Volume, by material and method

C18H16N4O2S (P1)
- calculated, r2SCAN+rVV10: 9.3 Å³/atom
- lab: 9.73 Å³/atom (150 K, diffraction)

C9H7Br2NO2 (Cc)
- calculated, r2SCAN+rVV10: 11.39 Å³/atom
- lab: 11.96 Å³/atom (213 K, diffraction)

C5H5ClCuN2O3 (C2/c)
- calculated, r2SCAN+rVV10: 10.42 Å³/atom
- lab: 11.11 Å³/atom (293 K, diffraction)

C6H14Cl5MoN2O2 (P-1)
- calculated, r2SCAN+rVV10: 11.77 Å³/atom
- lab: 12.09 Å³/atom (100 K, diffraction)

C5H5NOS (Pna21)
- calculated, r2SCAN+rVV10: 10.22 Å³/atom
- lab: 11.30 Å³/atom (294 K, diffraction)

orthorhombic perovskite KNbO3
- calculated, hybrid DFT (HSE06): 12.96 Å³/atom
- calculated, DFT (r2SCAN): 13.02 Å³/atom
- calculated, r2SCAN+D3(BJ): 12.86 Å³/atom
- calculated, vdW-DF2: 13.99 Å³/atom
- calculated, DFT-LDA: 12.46 Å³/atom
- calculated, r2SCAN+rVV10: 12.86 Å³/atom
- calculated, SevenNet-l3i5 (machine-learned potential): 13.71 Å³/atom
- calculated, DFT (PBEsol): 12.83 Å³/atom
- lab: 12.94 Å³/atom (diffraction)

Na3Sr3GaP4 (P63mc)
- calculated, DFT (r2SCAN): 25.54 Å³/atom
- calculated, r2SCAN+rVV10: 25.23 Å³/atom
- lab: 25.49 Å³/atom (diffraction)

CsBe2F5 (P4132)
- calculated, r2SCAN0: 15.18 Å³/atom
- calculated, DFT (r2SCAN): 15.37 Å³/atom
- lab: 15.62 Å³/atom (diffraction)